Computed values

We ran PET-OMat-S (machine-learned potential) on barium vanadium sulfide (BaVS3) (Pm-3m) (under 2 GPa pressure) and found that its cell volume per atom is 21 Å³ per atom. When BaVS3 (P63/mmc) at ambient pressure is measured, the volume is 21.97 Å³/atom (diffraction).

We ran LDA on CuAgNi2Al2 (Amm2) (remark: doubtful: it includes the strain energy of another functional's geometry) and found that its ΔE_f is -0.3 eV atom⁻¹.

When CaZnV2O7 (C2) is calculated with HSE06, the Debye temperature Θ_D from the average sound velocity is 390.4 K.

When In3Al2PSb4 (C2) (ε_biax = +1.5% in the (001) plane) is calculated with r2SCAN50, the calculated minimum direct band gap is 2.917 eV.

When lead zinc tungsten oxide (Pb2ZnWO6) (I4/m) is calculated with GAM, the electron band mass is 1.43 m0.

When Hg5SSeTe3 (R3m) (ε_biax = -1.6% in the (0001) plane) is calculated with PBEsol, the E(ε) − E(0) is 3.970 meV atom⁻¹ and the mean in-plane normal stress in the tension-positive convention is -1.253 GPa.

We ran PBEsol on LiIBr2 (R-3m) (remark: without LO-TO splitting) and found that its top zone-centre optical mode is 228 1/cm.

When CsNaCd2Sb2 (P-3m1) (+1.5% uniaxial strain along [1-100]) is calculated with OFR2, the density of states N(E) averaged over approximately E_F ± 0.2 eV is 0.089 states/eV per atom.

When C3Ge12Si (R3m) is calculated with PET-MAD-S 1.6 (machine-learned potential), the ΔE_f is 0.4 eV atom⁻¹.

We ran rev-vdW-DF2 on V2CrMn (Fm-3m) and found that its ΔE_f is -0.2 eV atom⁻¹.

When Ti2Cu3 (I4/mmm) (+0.5% biaxial strain in the (001) plane) is calculated with EAM (force field), the cell volume per atom is 14 Å³ per atom. In the lab, unstrained Ti2Cu3 (I4/mmm) shows a volume of 13.77 Å³/atom (diffraction).

We ran PET-OMat-S (machine-learned potential) on the Ta-Co-Ga compound TaCoGa2 (Cmcm) and found that its ΔE_f is -0.2 eV atom⁻¹.